{"formula": "4H-tin disulfide", "sg": "P63mc", "case": "two-dimensional structure, 2-layer slab", "lab value": "SnS2 (P-3m1): electron affinity 4.16 eV (single crystal, 300 K, slight surface contamination, possible band bending, XPS and IPES)", "xc": "PBEsol+D3(BJ)", "electron affinity χ [eV]": 5.39}
{"formula": "face-centered cubic palladium(001)", "case": "d_slab = 3.9 Å", "xc": "DFT (PBEsol)", "DOS within ~0.2 eV of E_F [states/eV per atom]": 2.068}
{"formula": "ScGa3O6", "sg": "P-3m1", "case": "neutral gallium interstitial, 30-atom host supercell", "xc": "DFT (PBEsol)", "calculated width of the largest electronic gap close to E_F [eV]": 1.648, "calculated E_LUMO − E_HOMO [eV]": 0.000}
{"formula": "Mo2Fe(001)", "sg": "Fmmm", "case": "d_slab = 6.4 Å", "xc": "PW91", "workfunction [eV]": 4.64}
{"formula": "YNbO4", "sg": "P2/c", "lab value": "YNbO4 (C2/c): volume 12.36 Å³/atom (diffraction)", "xc": "SevenNet-0+D3(BJ) (machine-learned potential)", "cell volume per atom [Å3/atom]": 12.4}
{"formula": "In10SbP3As6", "sg": "P1", "xc": "B3LYP", "remark": "doubtful: it includes the strain energy of another functional's geometry", "energy of mixing ΔE_mix (reference states: In5P2As3 and In5Sb2As3, both in space group C2) [meV per atom]": 7.651}
{"formula": "PtCu2(11-20)", "sg": "P-3m1", "case": "d_slab = 6.7 Å", "xc": "DFT (PBEsol)", "remark": "doubtful: it includes the strain energy of another functional's geometry", "specific surface energy [J m-2]": 2.10}
{"formula": "HfTiAs2Br2", "sg": "Pm", "case": "sheet, 2 layers", "xc": "PBE+D3(BJ)", "remark": "doubtful", "ionization energy [eV]": 4.38}
{"formula": "ThCr2Si2-type BaRh2As2", "sg": "I4/mmm", "case": "P substituting for As, 1 in 10", "xc": "MACE-MPA-0 (machine-learned potential)", "substitution energy E_sub [eV]": -0.42}
{"formula": "FeCl2 (ferrous chloride)", "sg": "R-3m", "lab value": "ordered moment 4.5 μB (rhombohedral, for Fe, neutron diffraction)", "xc": "SCAN", "DOS within ~0.2 eV of E_F [states/eV per atom]": 0.667, "mean Fermi speed [10⁵ m/s]": 1.745, "spin polarization around the Fermi energy [%]": -100, "highest spin magnetic moment among all atomic sites [Bohr magnetons]": 3.525}
{"formula": "sinoite (disilicon dinitride oxide)", "case": "chlorine atom occupying an oxygen lattice site, on 1 of 6 sublattice sites", "xc": "DFT (PBE)", "cell length a [Å]": 9.306, "b lattice parameter [Å]": 5.549, "c lattice constant [Å]": 4.892, "average bond length at the dopant site (2 nearest neighbors) [Å]": 2.222, "change in average atomic volume [%]": 3.728}
{"formula": "Mg2Sn3O8(100)", "sg": "C2/m", "case": "d_slab = 14.8 Å", "xc": "DFT (PBEsol)", "specific surface energy [J m-2]": 0.55}